## CuAsTe₂ (Pnma), temperature: 300
Boltzmann equation in r2SCAN+rVV10 results
orientation-averaged phonon thermal conductivity at 300 K from r²SCAN Boltzmann transport calculations: 1.27 W/(m K)
mean relative spectral width of the phonon modes at 300 K from Boltzmann transport theory at the r²SCAN level: 3.08 %
proportion of κL due to wave-like phonon tunnelling at 300 K (Boltzmann equation, r2SCAN): 9.54 %

## Ba₃GeTe₅ (Pnma), temperature: 300
Boltzmann equation in r2SCAN+rVV10 results
orientation-averaged phonon thermal conductivity at 300 K from r²SCAN Boltzmann transport calculations: 0.29 W/(m K)
smallest principal value of the lattice thermal conductivity tensor at 300 K from the Boltzmann transport equation with r²SCAN: 0.28 W/(m K)
lattice thermal conductivity anisotropy ratio κ_max/κ_min at 300 K (BTE, r2SCAN): 1.08
mean phonon Γ/ω (r2SCAN+vdW, 300 K): 7.0 %
relative coherence contribution to the lattice thermal conductivity at 300 K (dispersion-corrected r2SCAN): 56 %

## InS (Pnnm), temperature: 300
Boltzmann equation in r2SCAN results
orientation-averaged phonon thermal conductivity at 300 K from r²SCAN Boltzmann transport calculations: 6.08 W/(m K)
smallest principal value of the lattice thermal conductivity tensor at 300 K from the Boltzmann transport equation with r²SCAN: 3.11 W/(m K)
lattice thermal conductivity anisotropy ratio κ_max/κ_min at 300 K (BTE, r2SCAN): 2.81
mean relative spectral width of the phonon modes at 300 K from Boltzmann transport theory at the r²SCAN level: 1.69 %
proportion of κL due to wave-like phonon tunnelling at 300 K (Boltzmann equation, r2SCAN): 1.27 %

## LiVSe₂ (P6₃/mmc), temperature: 300
Boltzmann equation in r2SCAN results
remark: without scattering by spins
orientation-averaged phonon thermal conductivity at 300 K from r²SCAN Boltzmann transport calculations: 6.71 W/(m K)
lowest directional κL at 300 K (r2SCAN): 2.04 W/(m K)
κL,max/κL,min (r2SCAN, 300 K): 4.4

## Cs₂TlCdGaTe₄ (P2₁2₁2₁), temperature: 300
Boltzmann equation in r2SCAN results
orientation-averaged phonon thermal conductivity at 300 K from r²SCAN Boltzmann transport calculations: 0.19 W/(m K)
smallest principal value of the lattice thermal conductivity tensor at 300 K from the Boltzmann transport equation with r²SCAN: 0.16 W/(m K)
lattice thermal conductivity anisotropy ratio κ_max/κ_min at 300 K (BTE, r2SCAN): 1.55
r2SCAN average phonon linewidth-to-frequency ratio at 300 K: 6.1 %
relative coherence contribution to the lattice thermal conductivity at 300 K (r2SCAN): 47 %

## Ag₃TaSe₄ (P4̄3m), temperature: 300
Boltzmann equation in r2SCAN+rVV10 results
orientation-averaged phonon thermal conductivity at 300 K from r²SCAN Boltzmann transport calculations: 1.50 W/(m K)
smallest principal value of the lattice thermal conductivity tensor at 300 K from the Boltzmann transport equation with r²SCAN: 1.50 W/(m K)
lattice thermal conductivity anisotropy ratio κ_max/κ_min at 300 K (BTE, r2SCAN): 1.00
mean relative spectral width of the phonon modes at 300 K from Boltzmann transport theory at the r²SCAN level: 2.81 %
proportion of κL due to wave-like phonon tunnelling at 300 K (Boltzmann equation, r2SCAN): 4.51 %

## LaNb₇O₁₉ (P1), temperature: 300
Boltzmann equation in r2SCAN results
orientation-averaged phonon thermal conductivity at 300 K from r²SCAN Boltzmann transport calculations: 2.68 W/(m K)
lowest directional κL at 300 K (r2SCAN): 1.68 W/(m K)
κL,max/κL,min (r2SCAN, 300 K): 2.4
r2SCAN average phonon linewidth-to-frequency ratio at 300 K: 3.5 %
proportion of κL due to wave-like phonon tunnelling at 300 K (Boltzmann equation, r2SCAN): 29.17 %

## magnesiochromite (MgCr₂O₄), temperature: 300
Boltzmann equation in r2SCAN results
remark: without scattering by spins
orientation-averaged phonon thermal conductivity at 300 K from r²SCAN Boltzmann transport calculations: 54.88 W/(m K)
smallest principal value of the lattice thermal conductivity tensor at 300 K from the Boltzmann transport equation with r²SCAN: 54.88 W/(m K)
lattice thermal conductivity anisotropy ratio κ_max/κ_min at 300 K (BTE, r2SCAN): 1.00

## InGaSiSe₂ (P3m1), temperature: 300
Boltzmann equation in r2SCAN+rVV10 results
orientation-averaged phonon thermal conductivity at 300 K from r²SCAN Boltzmann transport calculations: 11.03 W/(m K)
smallest principal value of the lattice thermal conductivity tensor at 300 K from the Boltzmann transport equation with r²SCAN: 0.75 W/(m K)
lattice thermal conductivity anisotropy κ_max/κ_min at 300 K (dispersion-corrected r2SCAN): 21.5
mean phonon Γ/ω (r2SCAN+vdW, 300 K): 0.8 %
proportion of κL due to wave-like phonon tunnelling at 300 K (Boltzmann equation, r2SCAN): 0.53 %

## GeSi₂As (P3̄m1), temperature: 300
Boltzmann equation in r2SCAN+D4 results
orientation-averaged phonon thermal conductivity at 300 K from r²SCAN Boltzmann transport calculations: 41.45 W/(m K)
mean phonon Γ/ω (r2SCAN+vdW, 300 K): 0.4 %
proportion of κL due to wave-like phonon tunnelling at 300 K (Boltzmann equation, r2SCAN): 0.00 %

## NbRhGe (F4̄3m), temperature: 300, grain: 20
Boltzmann equation in r2SCAN+rVV10 results
orientation-averaged phonon thermal conductivity at 300 K from r²SCAN Boltzmann transport calculations: 36.36 W/(m K)
smallest principal value of the lattice thermal conductivity tensor at 300 K from the Boltzmann transport equation with r²SCAN: 36.36 W/(m K)
lattice thermal conductivity anisotropy ratio κ_max/κ_min at 300 K (BTE, r2SCAN): 1.00
mean relative spectral width of the phonon modes at 300 K from Boltzmann transport theory at the r²SCAN level: 0.24 %
proportion of κL due to wave-like phonon tunnelling at 300 K (Boltzmann equation, r2SCAN): 0.43 %
mean phonon thermal conductivity κph at 300 K and 20 nm grain size calculated using r2SCAN with van der Waals corrections: 9.21 W/(m K)

## ZnGeN₂ (Pmc2₁), temperature: 300
Boltzmann equation in r2SCAN results
orientation-averaged phonon thermal conductivity at 300 K from r²SCAN Boltzmann transport calculations: 72.36 W/(m K)
lowest directional κL at 300 K (r2SCAN): 59.7 W/(m K)
lattice thermal conductivity anisotropy ratio κ_max/κ_min at 300 K (BTE, r2SCAN): 1.41
mean relative spectral width of the phonon modes at 300 K from Boltzmann transport theory at the r²SCAN level: 0.59 %
proportion of κL due to wave-like phonon tunnelling at 300 K (Boltzmann equation, r2SCAN): 0.20 %

## Lu₂O₃ (R3̄c), temperature: 300
Boltzmann equation in r2SCAN results
orientation-averaged phonon thermal conductivity at 300 K from r²SCAN Boltzmann transport calculations: 15.63 W/(m K)
lowest directional κL at 300 K (r2SCAN): 15.2 W/(m K)
lattice thermal conductivity anisotropy ratio κ_max/κ_min at 300 K (BTE, r2SCAN): 1.04
mean relative spectral width of the phonon modes at 300 K from Boltzmann transport theory at the r²SCAN level: 1.70 %
proportion of κL due to wave-like phonon tunnelling at 300 K (Boltzmann equation, r2SCAN): 2.00 %
experiment: Lu2O3 (bixbyite, Ia-3): thermal conductivity = 12.6 W/(m K)

## Te₈S (C2), temperature: 300
Boltzmann equation in r2SCAN+rVV10 results
remark: relaxed again to a b axis 6% shorter than its try's
orientation-averaged phonon thermal conductivity at 300 K from r²SCAN Boltzmann transport calculations: 1.16 W/(m K)
smallest principal value of the lattice thermal conductivity tensor at 300 K from the Boltzmann transport equation with r²SCAN: 0.84 W/(m K)
lattice thermal conductivity anisotropy ratio κ_max/κ_min at 300 K (BTE, r2SCAN): 1.86
mean relative spectral width of the phonon modes at 300 K from Boltzmann transport theory at the r²SCAN level: 2.37 %
proportion of κL due to wave-like phonon tunnelling at 300 K (Boltzmann equation, r2SCAN): 8.13 %

## Mg2ZnS3 (I-4m2), temperature: 300, grain: 20
Boltzmann equation in r2SCAN results
orientation-averaged phonon thermal conductivity at 300 K from r²SCAN Boltzmann transport calculations: 16.22 W/(m K)
smallest principal value of the lattice thermal conductivity tensor at 300 K from the Boltzmann transport equation with r²SCAN: 10.97 W/(m K)
lattice thermal conductivity anisotropy ratio κ_max/κ_min at 300 K (BTE, r2SCAN): 1.72
mean relative spectral width of the phonon modes at 300 K from Boltzmann transport theory at the r²SCAN level: 0.89 %
proportion of κL due to wave-like phonon tunnelling at 300 K (Boltzmann equation, r2SCAN): 0.87 %
r2SCAN orientationally averaged lattice thermal conductivity κ_lat for 20 nm grains at 300 K: 4.5 W/(m K)

## GeO₂ (I4₁/amd), temperature: 300, grain: 20
Boltzmann equation in r2SCAN results
orientation-averaged phonon thermal conductivity at 300 K from r²SCAN Boltzmann transport calculations: 36.60 W/(m K)
smallest principal value of the lattice thermal conductivity tensor at 300 K from the Boltzmann transport equation with r²SCAN: 33.11 W/(m K)
lattice thermal conductivity anisotropy ratio κ_max/κ_min at 300 K (BTE, r2SCAN): 1.16
mean relative spectral width of the phonon modes at 300 K from Boltzmann transport theory at the r²SCAN level: 1.17 %
proportion of κL due to wave-like phonon tunnelling at 300 K (Boltzmann equation, r2SCAN): 0.90 %
r2SCAN orientationally averaged lattice thermal conductivity κ_lat for 20 nm grains at 300 K: 10.3 W/(m K)
experiment: GeO2 (P42/mnm): thermal conductivity = 52.9 W/(m K) (film, 1100 nm, along c, 300 K, time-domain thermoreflectance)

## MgSe₂ (Pnnm), temperature: 300
Boltzmann equation in r2SCAN+rVV10 results
orientation-averaged phonon thermal conductivity at 300 K from r²SCAN Boltzmann transport calculations: 6.57 W/(m K)
lowest directional κL at 300 K (r2SCAN+vdW): 4.92 W/(m K)
lattice thermal conductivity anisotropy κ_max/κ_min at 300 K (dispersion-corrected r2SCAN): 1.8
mean phonon Γ/ω (r2SCAN+vdW, 300 K): 1.6 %
proportion of κL due to wave-like phonon tunnelling at 300 K (Boltzmann equation, r2SCAN): 1.59 %

## ZnBeTe₂ (P4̄m2), temperature: 300, grain: 20
Boltzmann equation in r2SCAN results
orientation-averaged phonon thermal conductivity at 300 K from r²SCAN Boltzmann transport calculations: 20.09 W/(m K)
smallest principal value of the lattice thermal conductivity tensor at 300 K from the Boltzmann transport equation with r²SCAN: 17.68 W/(m K)
lattice thermal conductivity anisotropy ratio κ_max/κ_min at 300 K (BTE, r2SCAN): 1.20
mean relative spectral width of the phonon modes at 300 K from Boltzmann transport theory at the r²SCAN level: 0.53 %
proportion of κL due to wave-like phonon tunnelling at 300 K (Boltzmann equation, r2SCAN): 0.20 %
r2SCAN orientationally averaged lattice thermal conductivity κ_lat for 20 nm grains at 300 K: 4 W/(m K)

## Sr2PrY2As4Br (P63/mmc), temperature: 300
Boltzmann equation in r2SCAN+rVV10 results
orientation-averaged phonon thermal conductivity at 300 K from r²SCAN Boltzmann transport calculations: 4.02 W/(m K)
lowest directional κL at 300 K (r2SCAN+vdW): 1.76 W/(m K)
lattice thermal conductivity anisotropy κ_max/κ_min at 300 K (dispersion-corrected r2SCAN): 2.9
mean phonon Γ/ω (r2SCAN+vdW, 300 K): 0.8 %
proportion of κL due to wave-like phonon tunnelling at 300 K (Boltzmann equation, r2SCAN): 4.79 %

## HgAsP (Pna21), temperature: 300
Boltzmann equation in r2SCAN results
orientation-averaged phonon thermal conductivity at 300 K from r²SCAN Boltzmann transport calculations: 1.04 W/(m K)
smallest principal value of the lattice thermal conductivity tensor at 300 K from the Boltzmann transport equation with r²SCAN: 0.75 W/(m K)
lattice thermal conductivity anisotropy ratio κ_max/κ_min at 300 K (BTE, r2SCAN): 1.77
mean relative spectral width of the phonon modes at 300 K from Boltzmann transport theory at the r²SCAN level: 2.25 %
proportion of κL due to wave-like phonon tunnelling at 300 K (Boltzmann equation, r2SCAN): 5.90 %

## Ag₂ZnPtO₄ (P2/c), temperature: 300, grain: 50
Boltzmann equation in r2SCAN results
orientation-averaged phonon thermal conductivity at 300 K from r²SCAN Boltzmann transport calculations: 11.43 W/(m K)
smallest principal value of the lattice thermal conductivity tensor at 300 K from the Boltzmann transport equation with r²SCAN: 7.19 W/(m K)
lattice thermal conductivity anisotropy ratio κ_max/κ_min at 300 K (BTE, r2SCAN): 2.37
mean relative spectral width of the phonon modes at 300 K from Boltzmann transport theory at the r²SCAN level: 1.59 %
r2SCAN orientationally averaged lattice thermal conductivity κ_lat for 50 nm grains at 300 K: 5 W/(m K)

## MgHf(BO3)2 (R-3), temperature: 300
Boltzmann equation in r2SCAN results
orientation-averaged phonon thermal conductivity at 300 K from r²SCAN Boltzmann transport calculations: 9.24 W/(m K)
smallest principal value of the lattice thermal conductivity tensor at 300 K from the Boltzmann transport equation with r²SCAN: 7.77 W/(m K)
lattice thermal conductivity anisotropy ratio κ_max/κ_min at 300 K (BTE, r2SCAN): 1.28
mean relative spectral width of the phonon modes at 300 K from Boltzmann transport theory at the r²SCAN level: 1.22 %
proportion of κL due to wave-like phonon tunnelling at 300 K (Boltzmann equation, r2SCAN): 2.94 %

## CaPt₃O₆ (Cmmm), temperature: 300
Boltzmann equation in r2SCAN results
orientation-averaged phonon thermal conductivity at 300 K from r²SCAN Boltzmann transport calculations: 42.72 W/(m K)
smallest principal value of the lattice thermal conductivity tensor at 300 K from the Boltzmann transport equation with r²SCAN: 35.48 W/(m K)
lattice thermal conductivity anisotropy ratio κ_max/κ_min at 300 K (BTE, r2SCAN): 1.42
mean relative spectral width of the phonon modes at 300 K from Boltzmann transport theory at the r²SCAN level: 0.58 %
proportion of κL due to wave-like phonon tunnelling at 300 K (Boltzmann equation, r2SCAN): 0.38 %

## Rb₄NbInP₄ (I222), temperature: 300
Boltzmann equation in r2SCAN results
orientation-averaged phonon thermal conductivity at 300 K from r²SCAN Boltzmann transport calculations: 1.04 W/(m K)
smallest principal value of the lattice thermal conductivity tensor at 300 K from the Boltzmann transport equation with r²SCAN: 0.49 W/(m K)
lattice thermal conductivity anisotropy ratio κ_max/κ_min at 300 K (BTE, r2SCAN): 3.78
mean relative spectral width of the phonon modes at 300 K from Boltzmann transport theory at the r²SCAN level: 3.69 %
proportion of κL due to wave-like phonon tunnelling at 300 K (Boltzmann equation, r2SCAN): 11.85 %

## CdBe4Te5 (I-4m2), temperature: 300
Boltzmann equation in r2SCAN+rVV10 results
orientation-averaged phonon thermal conductivity at 300 K from r²SCAN Boltzmann transport calculations: 10.92 W/(m K)
lowest directional κL at 300 K (r2SCAN+vdW): 5.25 W/(m K)
lattice thermal conductivity anisotropy κ_max/κ_min at 300 K (dispersion-corrected r2SCAN): 2.6
mean phonon Γ/ω (r2SCAN+vdW, 300 K): 0.6 %
proportion of κL due to wave-like phonon tunnelling at 300 K (Boltzmann equation, r2SCAN): 0.75 %

## ZnBe₄Te₅ (I4̄), temperature: 300, grain: 20
Boltzmann equation in r2SCAN results
orientation-averaged phonon thermal conductivity at 300 K from r²SCAN Boltzmann transport calculations: 22.63 W/(m K)
smallest principal value of the lattice thermal conductivity tensor at 300 K from the Boltzmann transport equation with r²SCAN: 22.32 W/(m K)
lattice thermal conductivity anisotropy ratio κ_max/κ_min at 300 K (BTE, r2SCAN): 1.02
mean relative spectral width of the phonon modes at 300 K from Boltzmann transport theory at the r²SCAN level: 0.47 %
proportion of κL due to wave-like phonon tunnelling at 300 K (Boltzmann equation, r2SCAN): 0.39 %
r2SCAN orientationally averaged lattice thermal conductivity κ_lat for 20 nm grains at 300 K: 3.8 W/(m K)

## CaTa₂O₆ (P4₂/mnm), temperature: 300, grain: 20
Boltzmann equation in r2SCAN results
orientation-averaged phonon thermal conductivity at 300 K from r²SCAN Boltzmann transport calculations: 5.96 W/(m K)
mean relative spectral width of the phonon modes at 300 K from Boltzmann transport theory at the r²SCAN level: 3.40 %
proportion of κL due to wave-like phonon tunnelling at 300 K (Boltzmann equation, r2SCAN): 10.39 %
r2SCAN orientationally averaged lattice thermal conductivity κ_lat for 20 nm grains at 300 K: 3.3 W/(m K)

## AuS (P2₁/c), temperature: 300
Boltzmann equation in r2SCAN+rVV10 results
orientation-averaged phonon thermal conductivity at 300 K from r²SCAN Boltzmann transport calculations: 6.47 W/(m K)
smallest principal value of the lattice thermal conductivity tensor at 300 K from the Boltzmann transport equation with r²SCAN: 3.90 W/(m K)
lattice thermal conductivity anisotropy ratio κ_max/κ_min at 300 K (BTE, r2SCAN): 2.29
mean relative spectral width of the phonon modes at 300 K from Boltzmann transport theory at the r²SCAN level: 0.57 %
proportion of κL due to wave-like phonon tunnelling at 300 K (Boltzmann equation, r2SCAN): 1.03 %

## ordered NaIn₀.₅Al₀.₅Sn₂ (P2₁), temperature: 300
Boltzmann equation in r2SCAN+rVV10 results
orientation-averaged phonon thermal conductivity at 300 K from r²SCAN Boltzmann transport calculations: 1.06 W/(m K)
smallest principal value of the lattice thermal conductivity tensor at 300 K from the Boltzmann transport equation with r²SCAN: 0.95 W/(m K)
lattice thermal conductivity anisotropy ratio κ_max/κ_min at 300 K (BTE, r2SCAN): 1.24
mean relative spectral width of the phonon modes at 300 K from Boltzmann transport theory at the r²SCAN level: 3.09 %
proportion of κL due to wave-like phonon tunnelling at 300 K (Boltzmann equation, r2SCAN): 10.86 %

## Cu2SiTe3 (Cc), temperature: 300
Boltzmann equation in r2SCAN results
orientation-averaged phonon thermal conductivity at 300 K from r²SCAN Boltzmann transport calculations: 6.38 W/(m K)
smallest principal value of the lattice thermal conductivity tensor at 300 K from the Boltzmann transport equation with r²SCAN: 6.19 W/(m K)
lattice thermal conductivity anisotropy ratio κ_max/κ_min at 300 K (BTE, r2SCAN): 1.08
mean relative spectral width of the phonon modes at 300 K from Boltzmann transport theory at the r²SCAN level: 1.30 %

## ordered Sr₀.₅Ca₀.₅Se (R3̄m), temperature: 300, grain: 20
Boltzmann equation in r2SCAN+rVV10 results
orientation-averaged phonon thermal conductivity at 300 K from r²SCAN Boltzmann transport calculations: 9.72 W/(m K)
smallest principal value of the lattice thermal conductivity tensor at 300 K from the Boltzmann transport equation with r²SCAN: 9.59 W/(m K)
lattice thermal conductivity anisotropy ratio κ_max/κ_min at 300 K (BTE, r2SCAN): 1.04
mean relative spectral width of the phonon modes at 300 K from Boltzmann transport theory at the r²SCAN level: 0.80 %
proportion of κL due to wave-like phonon tunnelling at 300 K (Boltzmann equation, r2SCAN): 1.00 %
mean phonon thermal conductivity κph at 300 K and 20 nm grain size calculated using r2SCAN with van der Waals corrections: 3.9 W/(m K)

## AlSi₂C₂N (P3m1), temperature: 300, grain: 20
Boltzmann equation in r2SCAN results
orientation-averaged phonon thermal conductivity at 300 K from r²SCAN Boltzmann transport calculations: 237.60 W/(m K)
smallest principal value of the lattice thermal conductivity tensor at 300 K from the Boltzmann transport equation with r²SCAN: 174.81 W/(m K)
lattice thermal conductivity anisotropy ratio κ_max/κ_min at 300 K (BTE, r2SCAN): 1.54
mean relative spectral width of the phonon modes at 300 K from Boltzmann transport theory at the r²SCAN level: 0.16 %
proportion of κL due to wave-like phonon tunnelling at 300 K (Boltzmann equation, r2SCAN): 0.31 %
r2SCAN orientationally averaged lattice thermal conductivity κ_lat for 20 nm grains at 300 K: 29.25 W/(m K)